First-principles data

Zn4SeS3 in No. 215 was studied in B1WC, where its theoretical VBM–CBM gap equals 2.9 eV.

Within DFT (PBEsol), Cs2HgFBr3 in Immm is found to have a bulk modulus K of 18 GPa.

Within PBE0, MgCu2SiS4 in No. 121 is found to have a theoretical VBM–CBM gap of 3.7 eV. Measurements on MgCu2SiS4 (Pmn21) find an optical gap of 3.2 eV (at an unstated temperature, by diffuse reflectance).

alpha-VIr (uniaxial [100] strain of -0.5%) was studied in revTPSS, where its Fermi velocity averaged over the Fermi surface equals 2.860 10⁵ m/s.

Ni6In2N (nickel indium nitride) in No. 225 was studied in HISS, where its lowest ω_opt(Γ) (< 0 if imaginary) equals 98.60 1/cm.

Within DFT-LDA, Se in No. 63 is found to have a mean atomic volume of 27 Å3/atom. In the lab, Se (P21/c) shows a volume of 30.28 Å³/atom (diffraction).

the Mg-Pt compound MgPt2 in No. 189 was studied in DFT-LDA, where its electronic density of states near the Fermi level (within about 0.2 eV) equals 0.431 states/eV per atom.

the Hf-W-Al compound Hf2WAl3 in No. 166 (uniaxial [0001] strain of +3%) was studied in SG4, where its mean atomic volume equals 17 Å3/atom.